Simulation summary

compound  symmetry  case  experimental value  method  remark  result
PdAu  R-3m  -  -  r²SCAN  -  length of lattice vector a 2.853 angstrom; c 13.83 angstrom
MgO  Fm-3m  (001) surface, 12.7 Å film  -  GGA-PBE  -  mean nearest-neighbour (NN) spacing 2.117 angstrom; slab thickness between the outermost nuclei 10.68 angstrom; shortest interatomic distance 2.105 angstrom
antimony(III) sulfide  C2/m, monoclinic  sheet, layer number N = 1  -  HSE06@PBE  -  electron affinity χ 4.57 eV
tungstenite (tungsten disulphide)  P63/mmc, hexagonal  sheet, 3L  WS2 (R3m): electron affinity 3.62 eV (film, 1 layer, inverse photoemission with UPS)  rev-vdW-DF2  -  electron affinity χ 4.24 eV
(001)-oriented In2N3Y surface  Immm, orthorhombic  14.9 Å thick  -  GGA-PBE  -  surface energy per unit area 1.90 J/m²
Bi2GeTe4  R-3m, rhombohedral  sheet, layer number N = 1  -  LDA  -  energy of cleavage 0.28 J/m²
ordered Mg0.5Zn0.5O  -  (001) film, ~11 Å thick, outermost Zn replaced by Cu  -  GGA-PBE  -  E_vac − EF 4.64 eV
Pb3SnO4  Pmm2  sheet, 2 layers  -  HSE06@PBE  -  computed energy band gap 2.24 eV
SnGeBi4Te8  C2/m  sheet, 2 layers  -  PW91  -  electron affinity χ 4.10 eV
zinc-blende GaN  F-43m  (110) surface, 8.0 Å film  bulk GaN (cubic, F-43m): band gap 3.3 eV  HSE  -  computed Eg^dir 2.699 eV
BiSbSe2Te  -  sheet  -  RPBE  doubtful  electron affinity χ 4.84 eV
(010)-oriented monoclinic cupric fluoride surface  P21/c, monoclinic  4.6 Å thick  -  PET-MAD-S 1.6 (machine-learned potential)  -  surface energy per unit area 0.87 J/m²
rutile FeF2  P42/mnm  neutral F vacancy, 24-atom cell  -  r²SCAN  -  computed ε(lowest unoccupied) − ε(highest occupied) 0.592 eV
(11-20)-oriented hexagonal trilithium phosphide surface  -  10.6 Å thick  -  rev-vdW-DF2  -  ionization potential 4.34 eV
hexagonal Laves phase LuOs2  -  -  -  GGA-PBEsol  -  DOS near EF (about ±0.4 eV) 0.904 states/eV per atom
Fe4CoPt5  P4/mmm  (110) surface, 5.7 Å film  -  GGA-PBEsol  -  E_vac − EF 5.13 eV
(001)-oriented CoFe2 surface  Fmmm, orthorhombic  6.0 Å thick  -  GGA-PBE  -  DOS near EF (about ±0.2 eV) 0.995 states/eV per atom; near-EF spin polarization -64.77 %; maximum site-projected spin moment 2.708 Bohr magnetons
(110)-oriented β-tin elemental silicon surface  -  21.9 Å thick  Si (Fd-3m): surface energy 1.81 J/m² (single crystal, (110) face, double cantilever beam)  GGA-PBEsol  -  surface energy per unit area 1.34 J/m²
(110)-oriented CuIr surface  P4/mmm, tetragonal  3.8 Å thick  -  GGA-PBE  -  DOS near EF (about ±0.2 eV) 2.599 states/eV per atom
ordered GaSe0.625S0.375  P3m1, trigonal  neutral Cu interstitial (Cu_i), 48-atom cell, chemical potentials of the pure elements  -  vdW-DF-cx  doubtful: it includes the strain energy of another functional's geometry  defect formation enthalpy ΔHf 1.89 eV
N2TaW  Pmm2, orthorhombic  C substituting for N (CN) (next to 2 Ta and 4 W), dopant: C, 8.33%  -  r²SCAN  -  DOS near EF (about ±0.4 eV) 0.342 states/eV per atom
(100)-oriented AlAs3Ga2 surface  Imm2, orthorhombic  10.2 Å thick  -  vdW-DF-C09  doubtful: it includes the strain energy of another functional's geometry  surface energy per unit area 0.87 J/m²
Se4SnTa  P-3m1, trigonal  neutral Sn vacancy (VSn), 24-atom simulation cell  -  GGA-PBE  -  DOS near EF (about ±0.4 eV) 0.619 states/eV per atom
molybdenum diphosphide  C2/m, monoclinic  -  c = 7.472 Å (X-ray diffraction, on the paper's own axes)  GGA-PBEsol  -  length of lattice vector a 8.448 angstrom; lattice parameter b 3.128 angstrom; c 7.452 angstrom; density ρ 6.102 g/cm^3; mean nearest-neighbour (NN) spacing 2.383 angstrom; interaxial angle β in the conventional cell 119.2 deg